DFT results

1. half-Heusler SnNiTi: r2SCAN meta-GGA lattice thermal conductivity along a at 300 K by the Boltzmann equation in r2SCAN 17.69 W/(m K), lattice thermal conductivity along b at 300 K by the Boltzmann equation in r2SCAN 17.69 W/(m K), lattice thermal conductivity along c at 300 K by the Boltzmann equation in r2SCAN 17.69 W/(m K), free path beyond which half of the heat is carried at 300 K by the Boltzmann equation in r2SCAN 103.0 nm, mean lattice thermal conductivity with one isotope of each element at 300 K by the Boltzmann equation in r2SCAN 18.70 W/(m K), share of the heat-carrying phonons' scattering that is by four-phonon collisions at 300 K by the Boltzmann equation in r2SCAN 3.0 % [experimental value: thermal conductivity = 9.3 W/(m K) (300 K), thermal conductivity = 9 W/(m K) (half-Heusler, 298 K, total, approximate)]
2. orthorhombic WCs2O4 (No. 62), (010) surface plane: r2SCAN meta-GGA surface energy 0.23 J/m²
3. orthorhombic Al2ScN3 (No. 36): r2SCAN meta-GGA density 3.39 g/cm³, energy above competing phases 119 meV/atom, cohesive energy 5.96 eV/atom
4. TiTaC2 (I41/amd): r2SCAN meta-GGA root-mean-square Fermi velocity 7.19 10⁵ m/s, plasma frequency along a 6.29 eV, plasma frequency along b 6.29 eV, plasma frequency along c 5.37 eV
5. rhombohedral HfPbO3 (No. 148): r2SCAN meta-GGA energy above competing phases 56 meV/atom
6. V3BC2 (Cmcm), spin-orbit: if heavy: r2SCAN with the coupling to phonons Sommerfeld coefficient γ in r2SCAN, with any correction for spin-orbit coupling 10.21 mJ/(mol K²)
7. rhombohedral NiMnB2O6 (No. 148), temperature: 300: Boltzmann equation in r2SCAN+U (remark: without scattering by spins) mean lattice thermal conductivity in r2SCAN+U at 300 K 23.9 W/(m K), lattice thermal conductivity in its worst direction at 300 K by the Boltzmann equation in r2SCAN+U 18.77 W/(m K), ratio of the best direction's lattice thermal conductivity to the worst's at 300 K by the Boltzmann equation in r2SCAN+U 1.41
8. rhombohedral MoInS2 (No. 166), spin-orbit: if heavy: r2SCAN meta-GGA phonon-limited resistivity at 300 K along the best direction 46.74 μΩ cm, ratio of the highest to the lowest resistivity by direction 53.70, phonon-limited resistivity at 77 K by Ziman's formula in r2SCAN, with any correction for spin-orbit coupling 16.78 μΩ cm, rise of the phonon-limited resistivity with temperature at 300 K in r2SCAN, with any correction for spin-orbit coupling 0.337 % per K, Drude lifetime of the electrons at 300 K in r2SCAN, with any correction for spin-orbit coupling 3.1 fs, plasma energy in r2SCAN, with any correction for spin-orbit coupling 4.80 eV
9. orthorhombic CdHgTe2 (No. 65): r2SCAN+rVV10 net moment 0.00 μB per atom
10. rhombohedral W2ScB6 (No. 166): r2SCAN meta-GGA density 9.80 g/cm³, energy above competing phases 108 meV/atom, cohesive energy 6.85 eV/atom, states at Fermi level 0.28 per eV per atom
11. rhombohedral NbLi7O6 (No. 146): HSE06 hybrid DFT lattice thermal conductivity along a at 300 K by the Boltzmann equation in HSE06 3.05 W/(m K), lattice thermal conductivity along b at 300 K by the Boltzmann equation in HSE06 3.05 W/(m K), lattice thermal conductivity along c at 300 K by the Boltzmann equation in HSE06 4.22 W/(m K), free path beyond which half of the heat is carried at 300 K by the Boltzmann equation in HSE06 16.9 nm, mean lattice thermal conductivity with one isotope of each element at 300 K by the Boltzmann equation in HSE06 3.45 W/(m K), share of the heat-carrying phonons' scattering that is by four-phonon collisions at 300 K by the Boltzmann equation in HSE06 9.5 %
12. monoclinic Ta2Sn2O7 (No. 4): r2SCAN meta-GGA density 7.70 g/cm³, energy above competing phases 98 meV/atom, cohesive energy 6.25 eV/atom [experimental value: Ta2Sn2O7 (sukulaite, Fd-3m): density = 8.33 g/cm³ (synthetic)]